Simulation summary

lanthanum yttriate (LaYO3) (P3m1, #156) was studied in HSE06@PBE, where its calculated lowest direct bandgap equals 6.225 eV.

Measurements on Al2O3 (sapphire, R-3c) find a band gap of 9.0 eV. aluminum(III) oxide (Al2O3) (R3m, #160) was studied in HSE06@PBE, where its calculated lowest direct bandgap equals 6.067 eV.

Within PBE0@PBE, ordered Cd0.5Zn0.5Te (11-20) (R3m, #160) (9.0 Å thin film) is found to have a calculated lowest direct bandgap of 2.902 eV.

Within HSE06, the (11-20) surface of Ge3Si (P3m1) (6.0 Å film, hydrogen-capped) is found to have a calculated lowest direct bandgap of 3.003 eV.

Within r2SCAN, GaAlB2N4 (P3m1) is found to have a calculated lowest direct bandgap of 4.183 eV.

A freestanding sheet of SnGeS2Se2 (Pm, #6) (N = 3 layers) was studied in PBE0@PBE, where its calculated lowest direct bandgap equals 1.454 eV.

PbSrF4 (11-20) (R-3m, #166) (8.3 Å thin film) was studied in RPBE+D3, where its calculated lowest direct bandgap equals 4.861 eV.

As measured, BN (hexagonal (layered), P63/mmc) has a smallest direct gap of 6.42 eV (film, 300 K, photocurrent excitation spectroscopy). Within LDA, the (11-20) surface of w-BN (P63mc) (8.9 Å film) is found to have a calculated lowest direct bandgap of 4.134 eV.

In the lab, GaS (P63/mmc) shows a smallest direct gap of 3.05 eV (hexagonal). Within HSE06@PBE, β-gallium monosulfide (P6_3/mmc, #194) is found to have a calculated lowest direct bandgap of 2.556 eV.

δ-caesium lead triiodide (Pnma, #62) was studied in PBEsol, where its calculated lowest direct bandgap equals 2.430 eV.

A freestanding sheet of SnGeSb4Te8 (Cm, #8) (thickness 1 layer) was studied in HSE06+D3(BJ), where its calculated lowest direct bandgap equals 0.551 eV.

Within HSEsol, a (11-20)-oriented surface of barium hexafluorostannate (BaSnF6) (R-3, #148) (11.4 Å thin film) is found to have a calculated lowest direct bandgap of 7.193 eV.